DFT results

crystal & space group & system & functional & atomic volume [Å³ per atom] & lab value \\
\hline
AcGaF6 & R-3m & - & DFT (PBEsol) & 13 & - \\
BSe & Fmm2 & - & r2SCAN+rVV10 & 16 & - \\
HgCd2MgSSe3 & Pm, no. 6 & - & hybrid DFT (HSE06) & 28 & - \\
BiCa2Sb2 & Immm, no. 71 & (100) plane strained biaxially by -1.2% & PET-MAD-S 1.6 (machine-learned potential) & 30 & - \\
α-PbO & P4/nmm, no. 129 & (110) plane strained biaxially by +1.5% & rVV10 & 21 & unstrained PbO (P4/nmm): volume = 19.84 Å³/atom (diffraction) \\
K2TeBr4I2 & C2/m, no. 12 & - & DFT (r2SCAN) & 38 & - \\
RhCuAl2 & Fm-3m & - & vdW-DF3-opt2 & 13 & - \\
Al3NP2 & P3m1 & at 20 GPa & SCAN+rVV10 & 15 & - \\
RuNi7 & Fm-3m & - & SevenNet-0 (machine-learned potential) & 11 & - \\
TiHf2Sb & P4/mmm, no. 123 & - & rVV10 & 21 & - \\
TiNbS4 & P-1, no. 2 & - & vdW-DF2 & 21 & - \\
AgRbPo & P4/nmm, no. 129 & - & SOGGA & 33 & - \\